We ran r2SCAN+U on CuCoF3 [R-3c, rhombohedral] and found that its energy of formation is -1.79 eV per atom.

When VGaSi2 [P42/mnm] is calculated with DFT (r2SCAN), the energy of formation is 0.02 eV per atom.

When Mg4Ru2O9 [P-3c1, trigonal] is calculated with DFT (r2SCAN), the shear modulus is 87 GPa and the Young's modulus is 222 GPa.

We ran DFT (r2SCAN) on Zn2AsN3 [Cmc21, orthorhombic] and found that its energy of formation is -0.10 eV per atom.

When Co13Pd4B2 [Cmmm, orthorhombic] is calculated with DFT (r2SCAN), the largest atomic moment is 2.12 μB, the magnetisation is 1.39 T, the size of the spin polarisation at Fermi level is 54 % and the lead of parallel spins over the best other order is 103 meV per magnetic atom.

When Li2FeN2 [Ibam, orthorhombic] is calculated with DFT (PBEsol), the bulk modulus is 99 GPa.

When GdB2C [Pbam, orthorhombic] is calculated with DFT (r2SCAN) (remark: the magnetic order is undecided), the net moment is 0.00 μB per atom.

We ran r2SCAN+U on ZnSc2CrO6 [P-1, triclinic] and found that its volume is 11.1 Å³ per atom.

When GaZr2MoN5 [P3, trigonal] is calculated with DFT (r2SCAN), the energy of formation is -1.08 eV per atom.

We ran r2SCAN+rVV10 on CdZn2TeSe2 [Cc, monoclinic] and found that its calculated band gap is 1.53 eV.

When CaCu3TiTc3O12 [R-3, rhombohedral] is calculated with r2SCAN+U, the energy of formation is -1.91 eV per atom.

When Pt2VGa [I4/mmm, tetragonal] is calculated with DFT (r2SCAN), the energy of formation is -0.66 eV per atom.

When YSc2Ge [Cmcm, orthorhombic] is calculated with DFT (r2SCAN), the energy of formation is -0.60 eV per atom.

We ran DFT (r2SCAN) on GaB [Cccm] and found that its density is 4.88 g/cm³, its energy above competing phases is 71 meV/atom, its cohesive energy is 4.44 eV/atom and its states at Fermi level is 0.15 per eV per atom.

When TiSn2 [Fddd, orthorhombic] is calculated with DFT (r2SCAN), the density is 7.05 g/cm³, the cohesive energy is 3.95 eV/atom and the states at Fermi level is 0.677 per eV per atom.

When Fe2Ge2O3Cl8 [P-3, trigonal] is calculated with r2SCAN+U+rVV10, the largest atomic moment is 3.54 μB, the magnetisation is 0.00 T and the lead of parallel spins over the best other order is -388 meV per magnetic atom.

We ran r2SCAN with spin-orbit coupling in second variation on Co2B [I4/mcm, tetragonal] and found that its orbital moment of the most magnetic atom in r2SCAN is 0.044 μB.

When α-SrBr2 is calculated with hybrid DFT (HSE06), the calculated band gap is 5.54 eV.

When Hf2TaC2N [R-3m, rhombohedral] is calculated with DFT (r2SCAN), the net moment is 0.00 μB per atom.

We ran DFT (r2SCAN) on Ti8Si [Pca21, orthorhombic] and found that its energy of formation is -0.19 eV per atom.

When Zr3C [R-3c, rhombohedral] is calculated with DFT (r2SCAN), the volume is 19.1 Å³ per atom.

We ran DFT (PBEsol) on MgNi3Pd4 [P4/mmm] and found that its density is 9.85 g/cm³, its energy above competing phases is 44 meV/atom and its states at Fermi level is 1.27 per eV per atom.

Experimentally, Bi2O3 (P-421c) has a band gap of 2.58 eV (β, tetragonal). We ran DFT (r2SCAN) on Bi2O3 [P-421c] and found that its calculated least direct gap is 2.10 eV.

When VCr3MnSn [P3m1, trigonal] is calculated with DFT (r2SCAN), the volume is 15.4 Å³ per atom.

When Mn3FeGe3 [Cmcm, orthorhombic] is calculated with DFT (r2SCAN), the energy of formation is -0.09 eV per atom.

We ran r2SCAN+U on Cu2MnTiO6 [P21/m, monoclinic] and found that its volume is 10.4 Å³ per atom.

We ran r2SCAN+U on LuCu3CrTc3O12 [R-3] and found that its net moment is 0.15 μB per atom.

When ordered Cs0.5Rb0.5Au [Fm-3m, cubic] is calculated with DFT (r2SCAN), the energy of formation is -0.33 eV per atom.

We ran DFT (r2SCAN) on YInN2 [Pnma, orthorhombic] and found that its density is 6.96 g/cm³, its energy above competing phases is 172 meV/atom and its cohesive energy is 4.88 eV/atom.

When MnFe2O4 (Fd-3m) is measured, the volume is 10.96 Å³/atom (diffraction). We ran DFT (r2SCAN) on MnFe2O4 [R-3, rhombohedral] and found that its volume is 13.9 Å³ per atom.

We ran DFT (r2SCAN) on SnTaO3 [C2, monoclinic] and found that its bulk modulus is 72 GPa.

Measurements on ZnSiAs2 (I-42d) find a density of 4.7 g/cm³ (chalcopyrite). We ran r2SCAN+rVV10 on chalcopyrite ZnSiAs2 and found that its density is 4.75 g/cm³ and its cohesive energy is 3.42 eV/atom.